Calculated properties

compound, symmetry, case, method, remark, result, measured
orthorhombic Cu2SiS3, "Cmc2_1, orthorhombic", "biaxial ε_∥ = +2.25%, (010) plane", HISS, -, calculated min. direct gap 2.987 eV, unstrained Cu2SiS3 (Cc): band gap 2.56 eV (powder)
tetragonal Zn3Mg2Ca, "P4/mmm, tetragonal", -, hybrid DFT (HSE06), without LO-TO splitting, highest Γ-point phonon frequency 223 1/cm, -